Simulation summary

PBE+D3(BJ) predicts that hexagonal TaMoP2Cl2 (P-6m2) has a unit-cell edge length a of 3.085 angstrom, a c lattice constant of 12.61 angstrom, a crystal density of 6.548 g cm⁻³ and a mean nearest-neighbour distance of 2.490 angstrom.
GGA-PBEsol predicts that a nanosheet of WMoTe$_4$ has a unit-cell edge length a of 3.505 angstrom, a length of lattice vector b of 6.071 angstrom, a mean nearest-neighbour distance of 2.714 angstrom, a geometric thickness (center to center of the outermost atoms) of 3.624 angstrom, a minimum first-shell coordination distance d$_{min}$ of W of 2.717 angstrom and a longest W bond length in the first coordination shell of 2.719 angstrom.
r2SCAN meta-GGA gives Sc2GaAlO6 (Cm) (-1% uniaxial strain along [010]) a unit-cell edge length a of 11.82 angstrom, a length of lattice vector b of 3.025 angstrom, a c lattice constant of 6.370 angstrom, a crystal density of 4.304 g cm⁻³, a mean nearest-neighbour distance of 1.917 angstrom and a minimum first-shell coordination distance d$_{min}$ of Sc of 1.960 angstrom.
GGA-PBEsol gives Ba2S3 (I41md) (+1.5% uniaxial strain along [001]) a unit-cell edge length a of 5.849 angstrom, a c lattice constant of 16.15 angstrom, a crystal density of 4.458 g cm⁻³, a mean nearest-neighbour distance of 2.660 angstrom, a minimum first-shell coordination distance d$_{min}$ of S of 2.101 angstrom and a longest S bond length in the first coordination shell of 3.259 angstrom. As measured, unstrained Ba2S3 (I41md) has a = 6.112, c = 15.95 Å (experimental cell quoted from ICSD 70058) and a density of 4.13 g/cm³ (single crystal, X-ray density, X-ray diffraction).
GGA-PBEsol gives B12GeC2 (Cm) (+2.4% uniaxial strain along [001]) a unit-cell edge length a of 8.911 angstrom, a length of lattice vector b of 5.678 angstrom, a c lattice constant of 5.711 angstrom, a crystal density of 3.085 g cm⁻³, a mean nearest-neighbour distance of 1.665 angstrom and a minimum first-shell coordination distance d$_{min}$ of Ge of 2.025 angstrom.
PBE+D3(BJ) predicts that gamma-GaSe has a unit-cell edge length a of 3.780 angstrom, a c lattice constant of 23.80 angstrom, a crystal density of 5.032 g cm⁻³, a mean nearest-neighbour distance of 2.467 angstrom, a minimum first-shell coordination distance d$_{min}$ of Se of 2.482 angstrom and a longest Se bond length in the first coordination shell of 2.483 angstrom. As measured, it has a = 3.746, c = 23.91 Å (rhombohedral, 298 K, hexagonal axes). As measured, GaSe (hexagonal) has a density of 5.03 g/cm³ (300 K).
r2SCAN meta-GGA gives Pb$_3$Cd$_3$S$_2$Se$_4$ (P4mm) a unit-cell edge length a of 4.204 angstrom, a c lattice constant of 17.39 angstrom, a crystal density of 7.234 g cm⁻³, a mean nearest-neighbour distance of 2.780 angstrom and a minimum first-shell coordination distance d$_{min}$ of Pb of 2.814 angstrom.
GGA-PBE predicts that Rh$_{11}$PdNi$_2$B$_6$ (Cm) has a unit-cell edge length a of 13.01 angstrom, a length of lattice vector b of 7.540 angstrom, a c lattice constant of 4.689 angstrom and a ∠(a, c) of the conventional cell of 90.10 degrees.